Computed values

We ran vdW-DF3-opt2 on the point defect Ti_{Rh}^{0} (next to 4 Rh and 8 Ti) in tetragonal Ti2TaRh3 (space group P4/mmm, tetragonal) (24 atoms/cell) and found that its mean density of states in a window of roughly ±0.4 eV centred on E_F is 0.922 states/eV per atom.

Measurements on Pb2MoO5 (C2/m) find a band gap of 4.25 eV (single crystal, optical absorption edge). We ran HSE06 on monoclinic lead oxymolybdate (space group C2/m, monoclinic) and found that its calculated maximum bandgap in the neighbourhood of the Fermi energy is 4.072 eV and its calculated energy of the lowest unoccupied state relative to the highest occupied state is 4.072 eV.

We ran r2SCAN on tetragonal VFe2NiPt2 (space group I4mm, tetragonal) and found that its magnetization M is 1.12 Bohr magnetons per atom.

When arsenopyrite-type iridium dinitride(010) (4.9 Å thin film) is calculated with MACE-MPA-0+D3(BJ) (machine-learned potential) (remark: doubtful), the specific surface energy is 1.49 J/m2.

We ran r2SCAN on Sb substituting for Si (4-fold site) in ScPt2Si2 (space group P4/nmm) (1 in 16) and found that its unit-cell parameter a is 3.911 Å, its length of lattice vector c is 10.72 Å, its mean dopant-site bond length (CN = 4) is 2.594 Å and its relative change in volume per atom is 1.434 %.

We ran PBEsol on the point defect Se_{I} (site 2 of 2) in rhombohedral K2ScTlI6 (space group R3, rhombohedral) (site fraction 1/24) and found that its substitution energy is 1.78 eV.

We ran BEEF-vdW on orthorhombic CaYIr2Ga (space group Imm2, orthorhombic) (remark: doubtful: it includes the strain energy of another functional's geometry) and found that its formation energy per atom is -0.71 eV per atom.

When rhombohedral AlBAs2(11-20) (space group R3m, rhombohedral) (3.7 Å thin film) is calculated with HISS (remark: doubtful: it includes the strain energy of another functional's geometry), the specific surface energy is 0.54 J/m2.

We ran mBEEF on a (110) film of MnFe2PdNi2 (about 7 Å thick, with Pt for the outermost Mn) and found that its work function φ is 4.78 eV.

We ran HSE06 on trigonal ordered Ba0.5Sr0.5PdZn (space group P-3m1, trigonal) and found that its mean density of states in a window of roughly ±0.4 eV centred on E_F is 0.340 states/eV per atom.

When a (110) film of TiCo2Si (about 8 Å thick) is calculated with PBEsol, the work function φ is 4.43 eV.

When monoclinic Rh7Al3(110) (space group C2/m, monoclinic) (7.8 Å thin film) is calculated with AM05 (remark: doubtful: it includes the strain energy of another functional's geometry), the specific surface energy is 2.53 J/m2.

When orthorhombic Mg3PdGa (space group Pmmn, orthorhombic) is calculated with r2SCAN, the mean density of states in a window of roughly ±0.4 eV centred on E_F is 0.340 states/eV per atom.

When LuFeNO (space group P4/mmm) is calculated with PBEsol, the average volume per atom is 11.4 A^3/atom.

We ran HSE03 on a (001) film of Ni2AuCu8 (about 11 Å thick (on the ordered crystal's own axes), with Pt for the outermost Cu) and found that its calculated band-gap energy is 0.00 eV.

We ran r2SCAN on the point defect Al_{Co}^{0} in tetragonal Rh2CoAl4 (space group P4/mmm, tetragonal) (28 atoms/cell) and found that its mean density of states in a window of roughly ±0.4 eV centred on E_F is 0.315 states/eV per atom, its spin polarization around the Fermi energy is 12.20 %, its net magnetic moment of the simulation cell (spin only) is 1.738 μ_B and its largest local magnetic moment (spin contribution) is 1.049 μ_B.

We ran r2SCAN on the point defect Va_{Rh}^{0} (site 1 of 4) in tetragonal Ru2Rh9Pt (space group P4/mmm, tetragonal) (48 atoms/cell) and found that its mean density of states in a window of roughly ±0.4 eV centred on E_F is 1.217 states/eV per atom.

We ran HSE06 on hexagonal ScCuIn (space group P6_3/mmc, hexagonal) and found that its mean density of states in a window of roughly ±0.2 eV centred on E_F is 0.511 states/eV per atom.

When orthorhombic Hf6MnZn5(001) (space group Immm, orthorhombic) (6.8 Å thin film) is calculated with r2SCAN, the mean NN distance is 2.733 Å, the film thickness (nucleus to nucleus) is 5.130 Å and the shortest interatomic distance d_min is 2.641 Å.

We ran PBEsol on monoclinic Sc7TiMo2Al6 (space group C2, monoclinic) and found that its energy of mixing ΔE_mix (reference states: Sc4MoAl3 and Ti4MoAl3, both in space group I4/mmm) is -7.569 meV per atom.

We ran DSH on the point defect Va_{As}^{0} (site 1 of 3) in trigonal Ga5AlP3As3 (space group P3m1, trigonal) (36 atoms/cell) (remark: doubtful) and found that its calculated maximum bandgap in the neighbourhood of the Fermi energy is 0.760 eV and its net magnetic moment of the simulation cell (spin only) is 1 μ_B.

When tetragonal Sc2RuIn(110) (space group P4/mmm, tetragonal) (9.2 Å thin film) is calculated with r2SCAN, the calculated band-gap energy is 0.00 eV.

When orthorhombic Cu6InSi (space group Pmm2, orthorhombic) is calculated with HSE06, the mean density of states in a window of roughly ±0.4 eV centred on E_F is 0.229 states/eV per atom.

We ran PET-OMat-S (machine-learned potential) on Hf2Zr3C2N3 (space group I4/mmm) and found that its compression modulus is 237 GPa.